DFT results

hybrid DFT (HSE06) predicts that a Co-on-Cu substitution (site 2 of 2) in monoclinic Cu₂NiSnO₄ [P2/m] (6.25% Co doping) has a lattice constant a of 5.369 Å, a lattice constant b of 3.168 Å, a lattice constant c of 6.058 Å, a mean distance from the doped site to its 2 nearest neighbours of 1.845 Å and a change in volume per atom of 0.142 %.
DFT (r2SCAN) predicts that monoclinic Sc₄BiAs₂ [P2₁/m] has a lattice constant a of 3.960 Å, a lattice constant b of 12.89 Å and a lattice constant c of 6.642 Å.
DFT (r2SCAN) predicts that monoclinic Pd₅Cu₂Sb [C2/m] has a lattice constant a of 5.746 Å, a lattice constant b of 5.746 Å and a lattice constant c of 7.666 Å.
DFT (r2SCAN) gives a Te-on-Se substitution (next to 3 Cd and 1 Mg) in tetragonal MgCd₆ZnSe₈ [P4̄2m] (on 1 of 16 sublattice sites) a lattice constant a of 6.080 Å, a lattice constant c of 12.14 Å, a mean distance from the doped site to its 4 nearest neighbours of 2.781 Å and a change in volume per atom of 1.364 %.
DFT (r2SCAN) predicts that LaO2 [Immm] has a lattice constant a of 3.737 Å, a lattice constant b of 4.419 Å and a lattice constant c of 12.00 Å.
DFT (PBEsol) gives Fe8Si [I4/mmm] (remark: doubtful) a lattice constant a of 7.277 Å, a lattice constant c of 3.447 Å, a density of 8.637 g/cm³, a mean distance to the nearest neighbour of 2.343 Å and a shortest distance between two atoms of 2.309 Å.
r2SCAN+rVV10 predicts that an Ir-on-In substitution (site 2 of 2) in rhombohedral In₃Te₄ [R3̄m] (on 1 of 12 sublattice sites) has a lattice constant a of 4.253 Å, a lattice constant c of 40.56 Å, a mean distance from the doped site to its 6 nearest neighbours of 2.699 Å and a change in volume per atom of -2.447 %.
DFT (r2SCAN) gives orthorhombic Mg₅Rh₂Pt [Pbam] a lattice constant a of 5.507 Å, a lattice constant b of 10.78 Å and a lattice constant c of 4.367 Å.
DFT (r2SCAN) predicts that tetragonal SrPdAuSi₂ [I4̄m2] has a lattice constant a of 4.375 Å, a lattice constant c of 9.985 Å, a density of 7.771 g/cm³, a mean distance to the nearest neighbour of 2.648 Å and a shortest distance between two atoms of 2.425 Å.
DFT (r2SCAN) predicts that Zr substituting for Hf (site 1 of 2) in CaHf3N4 [P63/mmc] (16.7% Zr) has a lattice constant a of 3.233 Å, a lattice constant c of 21.76 Å, a mean distance from the doped site to its 6 nearest neighbours of 2.320 Å and a change in volume per atom of 0.547 %.
DFT (r2SCAN) gives LaCr2Si2C [P4/mmm] a lattice constant a of 4.001 Å and a lattice constant c of 5.433 Å. Experimentally, it has a = 4.063, c = 5.43 Å (polycrystal, powder XRD).
hybrid DFT (HSE06) gives rhombohedral Rb₂InBiI₆ [R3] a lattice constant a of 8.849 Å and a lattice constant c of 22.12 Å.